Calculated properties

MoWTi2Si4 [Pmm2]
functional: DFT (r2SCAN)
N(E) within ~0.2 eV of E_F: 0.384 states/eV per atom

zinc-blende GaSb [F-43m], uniaxial strain ∥ [111]: +3%, transverse dimensions constant
functional: rev-vdW-DF2
lowest optical-branch frequency at the BZ center (negative for an imaginary mode): 191.2 cm-1

CuAu-ordered InAgSe2, (110)-plane biaxial strain: -1.5%
functional: MACE-MPA-0+D3(BJ) (machine-learned potential)
remark: without LO-TO splitting
highest phonon wavenumber at q = 0 (without LO–TO splitting): 197 cm-1
measured: unstrained InAgSe2 (I-42d): highest zone-centre phonon = 219 cm⁻¹ (single crystal, polarised far-infrared reflectivity at room temperature)

ordered Hf0.5Zr0.5S2 [P21/m]
functional: DFT-PBE
mean atomic volume: 20 Å^3/atom